Task: estimate the r2SCAN+rVV10 result for NaEu2InS4 [I-42m].
Answer: volume 22 Å³ per atom

Task: estimate the PBE result for GaMo5Li2 [I4/mmm].
Answer: volume 15 Å³ per atom

Q: What does HSE06+D3 give for FeNiCuTl2S4 [P4_222]?
A: The volume is 22 Å³ per atom.

Task: estimate the r2SCAN result for MgHfO3 [R3c].
Answer: volume 11 Å³ per atom

Q: What does r2SCAN give for BePtPd [Cmcm]?
A: The volume is 13 Å³ per atom.

Q: What does r2SCAN give for K2NaNbO6 [P2_1]?
A: The volume is 16 Å³ per atom.

Task: estimate the r2SCAN result for Fe4CaS2 [P4_2/mnm].
Answer: volume 14 Å³ per atom

Task: estimate the r2SCAN result for SrZnC2N4 [I-42d].
Answer: volume 14 Å³ per atom

Task: estimate the r2SCAN result for MgCs2I2Cl4 [P4/mmm].
Answer: volume 39 Å³ per atom

Q: What does r2SCAN give for BeYNaF6 [P-6]?
A: The volume is 12 Å³ per atom.

Task: estimate the PBE result for AlScLa2O6 [Fm-3m].
Answer: volume 12 Å³ per atom

Q: What does r2SCAN+rVV10 give for LiNbCl6 (lithium hexachloroniobate) [R-3]?
A: The volume is 23 Å³ per atom.

Task: estimate the r2SCAN result for AgRuMg2 [Fm-3m].
Answer: volume 16 Å³ per atom

Task: estimate the r2SCAN result for Ru4Cu3O12 [Im-3] (no spin).
Answer: volume 10 Å³ per atom

Task: estimate the r2SCAN result for Rb2AgC2N2 [P-1].
Answer: volume 32 Å³ per atom

Task: estimate the LAK result for Na2KP [Pmmn].
Answer: volume 27 Å³ per atom

Task: estimate the r2SCAN+U result for Mn7BiO12 [Cm].
Answer: volume 10 Å³ per atom

Task: estimate the PBE result for FeCaSi [P4/nmm].
Answer: volume 19 Å³ per atom

Q: What does r2SCAN+rVV10 give for tetragonal cobalt monoselenide [P4/nmm]?
A: The volume is 18 Å³ per atom.
Experiment gives CoSe (P63/mmc) a volume of 15.12 Å³/atom (diffraction).

Task: estimate the r2SCAN+rVV10 result for TaAgCl7 [C2/m].
Answer: volume 26 Å³ per atom

Task: estimate the HSE06 result for sulvanite-type copper niobium sulfide [P-43m].
Answer: volume 22 Å³ per atom
When it is measured, the volume is 20.80 Å³/atom (294 K, diffraction).

Q: What does r2SCAN+U give for V2Li3O5 [C2/m]?
A: The volume is 9 Å³ per atom.

Task: estimate the r2SCAN result for Na3OI [P63/mmc].
Answer: volume 25 Å³ per atom

Q: What does r2SCAN+rVV10 give for AlCuP2Se6 [R3]?
A: The volume is 23 Å³ per atom.